DFT results

Calculations on BiCuSeO [P4/nmm] with PET-OMat-S+D3(BJ) (machine-learned potential) (remark: without LO-TO splitting) yield a top zone-centre optical mode of 431 1/cm. With PET-OMat-S (machine-learned potential), we obtain for hafnium(IV) silicate [F-43m] (remark: without LO-TO splitting) a top zone-centre optical mode of 1061 1/cm. Experiment gives HfSiO4 (I41/amd) a highest zone-centre phonon of 1022 cm⁻¹ (powder, Raman spectroscopy). Calculations on HfSiC2 [P3m1] (+0.75% shear strain between [1-100] and [0001]) with DFT-PBE (remark: without LO-TO splitting) yield a top zone-centre optical mode of 803 1/cm. With DFT (LDA), we obtain for lead zirconium oxide [P4mm] (remark: without LO-TO splitting) a top zone-centre optical mode of 573 1/cm.